Computed values

compound & symmetry & system & observed & theory & average volume per atom [Å^3/atom] \\
\hline
monoclinic WMoS3Se & #8 & -0.75% equibiaxial strain in (100) & - & r²SCAN+D3(BJ) & 18.4 \\
NaCl-type LaSb & - & - & volume = 34.17 Å³/atom (diffraction) & SevenNet-l3i5 (machine-learned potential) & 35.1 \\
trigonal Ga6PAs5 & #156 & - & - & LDA & 21.6 \\
cubic ZnCo2Se4 & #227 & - & - & GGA-PBE & 18.9 \\